Simulation summary

compound	space group	system	theory	V/N [Å^3/atom]	measured
hexagonal Laves phase Cr2Ta	-	at 5 GPa	SevenNet-l3i5 (machine-learned potential)	13.6	Cr2Ta (P63/mmc) at ambient pressure: volume = 14.11 Å³/atom (diffraction)
GaN2Sc	#123	-2.4% uniaxial strain along [100]	r²SCAN	10.4	-
ZrSi3C2Ge2	Cm	-	GGA-PBEsol	14.7	-
F2K4Se2Sr	#123	-	PBE+D3(BJ)	35.9	-
MoN2V	#123	-	GGA-PBEsol	9.3	-
carborundum (SiC)	#156	-2.4% biaxial strain in the (10-10) plane	GGA-PBEsol	9.9	unstrained SiC (R3m): volume = 10.33 Å³/atom (diffraction)
BC2GaHg2	#187	-	GGA-PBEsol	15.2	-
dimercury oxide (Hg2O)	#224	at 1.5 GPa	MACE-MPA-0 (machine-learned potential)	23.5	-
AlCuO6Ti2	#146	-	rigid-ion Morse (force field)	9.5	-
BrClIn2	#38	-	PET-OMat-S (machine-learned potential)	32.8	-
O6RbRu2Sc	#121	-	r²SCAN	11.7	-
Cl6GaLiPd	#163	-	PET-MAD-S 1.6 (machine-learned potential)	19.9	-
Ta2O3Se	P3m1	-	optB88-vdW	14.6	-
molybdenum mononitride (MoN)	#194	+1.6% biaxial strain in the (0001) plane	SevenNet-l3i5 (machine-learned potential)	10.4	unstrained MoN (P63mc): volume = 10.01 Å³/atom (diffraction)
CdTe2Zn	#156	-3% uniaxial strain along [11-20]	LDA	29.2	-
SiTa	#225	-	optB88-vdW	17.2	-
Al4P2SeTe	#42	-	GGA-PBE	22.5	-
NbO4Ta	#14	+1.2% biaxial strain in the (100) plane	SevenNet-l3i5 (machine-learned potential)	12.3	-
BiNaO2	#12	-	MACE-MPA-0 (machine-learned potential)	17.9	BiNaO2 (C2/c): volume = 15.60 Å³/atom (diffraction)
WC-type tantalum(IV) carbide	-	-	GGA-PBE	11.6	TaC (Fm-3m): volume = 11.04 Å³/atom (diffraction)
Ga3In2N5	#160	-	GGA-PBEsol	13.0	-
SrAl2ZrO6	R32	at 16 GPa	PET-OMAD-S (machine-learned potential)	9.4	-
C2SnTi	#166	-3.6% biaxial strain in the (0001) plane	PET-OMat-S (machine-learned potential)	11.4	-
AgNb2O7Sc	#119	at 2.5 GPa	GGA-PBEsol	13.5	-
IMgS2Sc	#119	+1.5% biaxial strain in the (001) plane	GGA-PBEsol	26.6	-
AuBi3	#123	at 3 GPa	SevenNet-0 (machine-learned potential)	30.5	-
cadmium monosulfide (CdS)	#36	-	PET-OMat-S (machine-learned potential)	26.2	CdS (F-43m): volume = 24.81 Å³/atom (diffraction)
CoNi2PtSi8	#160	at 6 GPa	LAK	13.3	-
As3Cd2Eu2	#12	-	PBE+U	26.4	volume = 25.76 Å³/atom (300 K, diffraction)
BiK2O6Ta	#123	-	LDA	13.5	-
AuGd	#221	at 4 GPa	CHGNet 0.3.0 (machine-learned potential)	23.3	AuGd (Pm-3m) at ambient pressure: volume = 23.19 Å³/atom (diffraction)
MgO2Sn	#25	Pmm2 order with 67% unlike pairs	r2SCAN+D3(BJ)	16.5	-